Computed values

## calcite-type indium(III) borate
r2SCAN+rVV10 results
cell volume per atom: 10 Å3/atom
experiment: volume = 10.36 Å³/atom (296 K, diffraction)

## AlMgSi (Pnma)
r²SCAN results
cell volume per atom: 18 Å3/atom

## Rh2CaO4 (P21/m)
r²SCAN results
cell volume per atom: 12 Å3/atom
experiment: Rh2CaO4 (Pnma): volume = 10.48 Å³/atom (diffraction)

## defect chalcopyrite zinc selenogallate
r2SCAN+rVV10 results
cell volume per atom: 24 Å3/atom

## rhenium diboride (ReB2) (P63/mmc)
r²SCAN results
cell volume per atom: 9 Å3/atom

## K2SiH3Br (R3m)
PBE results
cell volume per atom: 24 Å3/atom

## InAuEr (P-62m)
r²SCAN results
cell volume per atom: 22 Å3/atom
experiment: volume = 21.80 Å³/atom (diffraction)

## face-centered cubic platinum, NSP calculation
r²SCAN results
cell volume per atom: 15 Å3/atom
experiment: Pt (Fm-3m): volume = 15.08 Å³/atom (diffraction)

## Ga2Ba3O5Br2 (I4/mmm)
r2SCAN+rVV10 results
cell volume per atom: 18 Å3/atom

## TiRh3H (Pm-3m)
r2SCAN+rVV10 results
cell volume per atom: 12 Å3/atom

## delafossite AgCoO2 (R-3m)
r2SCAN+rVV10 results
cell volume per atom: 11 Å3/atom

## NbZr4Te4 (I4/m)
r²SCAN results
cell volume per atom: 25 Å3/atom

## niobium diarsenide (NbAs2) (C2/m)
r²SCAN results
cell volume per atom: 18 Å3/atom
experiment: volume = 18.01 Å³/atom (295 K, diffraction)

## Cu4VSb (P4/mmm)
r²SCAN results
cell volume per atom: 13 Å3/atom

## ilmenite-type NaNbO3 (R-3)
r²SCAN results
cell volume per atom: 13 Å3/atom
experiment: volume = 12.83 Å³/atom (diffraction)

## WSeBr (F-43m)
HSE06+D3 results
cell volume per atom: 21 Å3/atom

## Er8Li2H8S9 (R-3m)
r²SCAN results
cell volume per atom: 15 Å3/atom

## Cs2TeF6 (P31c)
r2SCAN+rVV10 results
cell volume per atom: 20 Å3/atom

## RaPdZn (P4/nmm)
r²SCAN results
cell volume per atom: 30 Å3/atom

## ordered BaW0.5Mo1.5P2 (P42/mcm)
PBE results
cell volume per atom: 21 Å3/atom

## ZrSrN2 (R-3m)
r2SCAN+rVV10 results
cell volume per atom: 14 Å3/atom

## Zr2ThCaSb2 (Pmma)
r2SCAN+rVV10 results
cell volume per atom: 27 Å3/atom

## ZnRu2Si2 (I4/mmm)
r²SCAN results
cell volume per atom: 13 Å3/atom

## silicon monotelluride (SiTe) (R-3m)
r2SCAN+D4 results
cell volume per atom: 26 Å3/atom